Computed values

compound; symmetry; functional; remark; atomic volume [Å³/atom]; measured
In₄Se₃ (tetraindium triselenide); Pnnm, #58; PBE+D3; -; 27.5; -
InBr₃ (indium(III) bromide); C2/m, #12; DFT (r2SCAN); -; 33.1; volume 30.33 Å³/atom (diffraction)
B1 lead sulfide; -; rVV10; -; 27.4; volume 26.15 Å³/atom (diffraction)
Cr; Im-3m; hybrid DFT (HSE06); -; 14.3; volume 11.99 Å³/atom (diffraction)
Be (beryllium); P6₃/mmc, #194; DFT (r2SCAN); -; 7.9; volume 8.11 Å³/atom (diffraction)
cubanite (CuFe2S3); Pnma; HSE06+D3; D3 may have made this false; 18.3; volume 18.68 Å³/atom (diffraction)
cyanospinel potassium tetracyanocadmate; -; SCAN; -; 23.9; volume 24.06 Å³/atom (diffraction)
double perovskite tricalcium tungstate; -; r2SCAN0; -; 12.7; volume 12.91 Å³/atom (diffraction)
GaMo4S8; F-43m; BLYP; -; 19.4; volume 17.77 Å³/atom (diffraction)
B1 lutetium nitride; -; DFT-PBEsol; -; 13.0; volume 13.53 Å³/atom (diffraction)
TlAgSe₂; P3̄1m, #162; PBE0; -; 43.1; volume 28.01 Å³/atom (diffraction)
PbCrO₄ (lead chromate); P2₁/c, #14; vdW-DF-cx; -; 14.5; volume 14.67 Å³/atom (diffraction)
B2 LaMg; Pm3̄m, #221; HSEsol; -; 30.6; volume 31.05 Å³/atom (diffraction)
alpha-Al2O3; R-3c; DFT-PBE; -; 8.8; volume 8.53 Å³/atom (diffraction)
Heusler Co₂MnSi; Fm3̄m, #225; vdW-DF-cx; -; 10.8; volume 11.09 Å³/atom (diffraction)
zincblende magnesium sulfide; -; OFR2; -; 22.2; MgS (Fm-3m): volume 17.61 Å³/atom (diffraction)